Calculations on AlB2-type B₂Lu (P6/mmm) with r²SCAN yield a degree of elongation of the equilibrium particle shape of 1.07, a Wulff shape flatness of 1, a Wulff-shape surface energy Σγ_hkl A_hkl/ΣA_hkl of 2.271 J/m^2, an energy of formation for a particle 5 nanometres in size of -0.566 eV/atom and an equilibrium morphology sphericity of 0.93.
Calculations on the nickel silicide Ni₃Si₄ (R3̄m) with r²SCAN yield a formation energy of the most stable exchange antisite pair of 1.62 eV.
With r²SCAN, we obtain for the zirconium cobalt silicide ZrCoSi (Pnma) an E_form of -0.81 eV/atom.
With r²SCAN, we obtain for the hafnium tin oxide HfSnO₃ (Pbam) an E_form of -2.68 eV/atom.
With r²SCAN, we obtain for a neutral Se vacancy defect (Vac_Se) in Li₂MgSe₄Si (Pmn2₁) a total magnetic moment difference (cell with one vacancy minus perfect cell) of 0.00 μ_B.
With r2SCAN+rVV10, we obtain for Ag₈Cd₄ReS₄Se₁₂Sn₃ (Cm) an E_form of -0.32 eV/atom.
With r²SCAN, we obtain for As₃CuGe₂ (Cc) an E_form of -0.07 eV/atom.
Calculations on GaGeS₃ (P3̄1m) with r2SCAN+rVV10 yield a hydrogenic acceptor ionization energy EA of 155.4 meV, an acceptor Bohr radius of 3.6 Å, a donor level depth EC − ED (hydrogenic model) of 19.3 meV, an effective Bohr radius of a hydrogenic donor of 30.1 Å and a static permittivity εs in the screened Coulomb potential of a point charge of 12.7.
Calculations on the barium indium phosphide BaInP (Pnma) with HSE yield a computed electronic band gap of 0.40 eV.
Calculations on CaPdSn (Pnma) with r²SCAN yield a volume of 22.6 A^3/atom.
Calculations on CuNb3O8 (P21/c) with r²SCAN yield a modulus of rigidity of 55 GPa and an E-modulus of 146 GPa.
Calculations on AsRuSe (P2₁/c) with HSE yield a computed minimum direct band gap of 1.59 eV and a computed Eg^SOC of 1.22 eV.
Calculations on Cs₃Bi₄ intermetallic (Immm) with r2SCAN+rVV10 yield an E_form of -0.43 eV/atom.
With r2SCANh, we obtain for Ge₁₅O₄₈Sr₁₆Zr (Fm3̄m) a calculated density of 6.28 g/cm^3 and a signed distance to the hull of all other phases (positive above) of 73 meV per atom.
With r²SCAN, we obtain for the (111) surface of fcc Ir (Fm-3m) a H₂O adsorption energy using the regularized-restored SCAN (r²SCAN) functional of -0.45 eV.
With r2SCAN+rVV10, we obtain for trirutile MgO₆Sb₂(101) a specific surface energy of 1.82 J/m^2.
With HSE06 (on a learned potential's structures, which DFT didn't relax again where its forces were small, with any size correction from that potential's own relaxations, and in HSE06's lattice), we obtain for manganotapiolite (MnO₆Ta₂) an Em (Cu_i, lowest-barrier path, HSE06) of 0.611 eV.
Calculations on As₄CdMgSi₂(101) (I4̄) with r²SCAN yield a specific surface energy of 0.83 J/m^2.
Calculations on the (101̄2) surface of strontium calcium oxide Sr₂CaO₃ (P3̄m1) with r2SCAN+rVV10 yield an ionisation energy of 3.89 eV.
Calculations on Ag8In8Te15Br (C2) with HSEsol yield a calculated density of 5.93 g/cm^3 and a signed distance to the hull of all other phases (positive above) of 44 meV per atom.
With RPBE, we obtain for the (101̄2) surface of Pt₃Be₂ intermetallic (P3̄m1) (remark: on (10−12), next to Be and Pt) a RPBE energy of O₂ fragments coadsorbed on neighboring sites of -3.74 eV.
With r²SCAN, we obtain for BC₇Ti₈ (Fm3̄m) a computed electronic band gap of 0.00 eV.
With r²SCAN, we obtain for the (010) surface of Rh2Cd2B (Cmcm) a specific surface energy of 0.87 J/m^2.
Calculations on the (0001) surface of Sc₂Ir₃Al intermetallic (P3̄m1) with r²SCAN yield a WF of 3.64 eV.
Calculations on the Ni interstitial (Niᵢ) in strontium hafnium oxide Sr₄HfO₆ (R3̄c) with the study of a defect (r2SCAN, against HSE06's band edges) yield a ΔHf of the defect at EF = E_VBM + Eg/2 in its most favorable growth limit of 2.79 eV and a ΔEf of the interstitial (EF at mid-gap, μ of the pure element) of 2.79 eV.
Calculations on α-Mg₂O₄Si with r2SCANh yield a volume of 10.2 A^3/atom. In experiments on it, the volume is 10.37 Å³/atom (295 K, diffraction).
Calculations on the (101̄1) surface of neodymium iridium boride NdIr₃B₂ (P6/mmm) with RPBE yield an Ead of O using RPBE of -2.007 eV, a *OOH adsorption energy ΔE from RPBE of 2.43 eV and a RPBE ΔΔE_ads (O − OOH) of -4.43 eV.
Calculations on the (11-21) surface of Ta2N (P-31m) with r²SCAN yield a ΔE_O* (r2SCAN) of -2.943 eV.
With r²SCAN, we obtain for a neutral N vacancy defect (Vac_N) in C₂N₄Ti₉ (P3̄c1) a total magnetic moment difference (cell with one vacancy minus perfect cell) of 0.00 μ_B.
With r²SCAN, we obtain for a dilute Te solute in Hf4N3 (R3m) a ΔH_sol(Te on Hf site) of 0.65 eV, an enthalpy of solution of Te substituting for Hf at the solubility limit of 1.95 eV and a ΔV per Te-for-Hf substitution of 7.2 Å^3.
With r2SCAN+rVV10, we obtain for the (116) surface of indium aluminum arsenide In₂AlAs₃ (I4̄m2) a specific surface energy of 0.77 J/m^2.
Calculations on the (0001) surface of platinum sulfide Pt₂S₃ (R3̄m) with r2SCAN+rVV10 yield a WF of 5.58 eV.